[r2SCAN] WMo2Ru3 (11-20) surface (space group P-6m2, No. 187), 8.2 Å film: calculated band gap E_g = 0.00 eV
[HSEsol+SOC] CoNiB2 (space group C2/m): calculated band gap E_g = 0.00 eV
[HSE06] Pd5Ag (010) surface (space group Cmmm, No. 65), 11.7 Å film: calculated band gap E_g = 0.00 eV
[HSE06] MgHgS2 (010) surface (space group Cm, No. 8), 6.2 Å film: calculated band gap E_g = 2.77 eV
[PBEsol] MnNi2Cu (100) surface (space group I4/mmm, No. 139), 3.6 Å film: calculated band gap E_g = 0.00 eV
[HSE06] AuCu (space group R-3m), (10-10) surface, 12.2 Å film: calculated band gap E_g = 0.00 eV
[r2SCAN] MoMn2Ga (space group P4/mmm) (remark: doubtful): calculated band gap E_g = 0.00 eV
[DD-RSH-CAM] LN-type ZnSnO3: calculated band gap E_g = 4.19 eV [measured: band gap 3.4 eV]
[rev-vdW-DF2] OsHBrCl5 (space group Cm, No. 8) (remark: doubtful: the gap is so narrow that the bands may be crossed or inverted): calculated band gap E_g = 0.07 eV
[HSE06] Ba6FeCoC8 (space group P-1, No. 2): calculated band gap E_g = 0.00 eV
[HSE06] TbNi2P2 (space group I4/mmm, No. 139): calculated band gap E_g = 0.00 eV
[PBEsol] MnCo4Ge6 (001) surface (space group I-42m, No. 121), 8.5 Å film: calculated band gap E_g = 0.00 eV
[PBEsol] KNCO (11-20) surface (space group R3m, No. 160), 8.3 Å film: calculated band gap E_g = 4.34 eV
[LDA] Ca3Cu7MgZn (space group R3m, No. 160): calculated band gap E_g = 0.00 eV
[HISS] YSc2Pd4Zn (11-20) surface (space group R-3m, No. 166), 11.4 Å film: calculated band gap E_g = 0.00 eV
[HISS] CoCl3 (space group P-31m, No. 162), atomically thin sheet, 4 layers: calculated band gap E_g = 4.00 eV
[HSEsol] Rh5Cu (101) surface (space group P4/mmm, No. 123), 10.4 Å film: calculated band gap E_g = 0.00 eV
[HSE06] Rh3NiAl6 (space group P3m1), (11-20) surface, 6.2 Å film: calculated band gap E_g = 0.00 eV
[HSE06] Cd4ZnSe5 (space group I-4, No. 82): calculated band gap E_g = 1.62 eV
[mBEEF] Zr3Fe2Cu (110) surface (space group P4/mmm, No. 123), 8.8 Å film: calculated band gap E_g = 0.00 eV
[HLE17] In2TeS4 (100) surface (space group I4/m, No. 87), 7.3 Å film: calculated band gap E_g = 2.16 eV
[rev-vdW-DF2] SnSSe (space group P63mc, No. 186), atomically thin sheet, 3 layers: calculated band gap E_g = 0.36 eV [measured: SnSSe (alloy, P-3m1): band gap 1.59 eV (nanostructure, diffuse reflectance)]
[HSE12] AgCu3 (space group P4/mmm, No. 123): calculated band gap E_g = 0.00 eV
[LDA] FeNiSe4 (010) surface (space group P21/c, No. 14), 11.6 Å film: calculated band gap E_g = 0.00 eV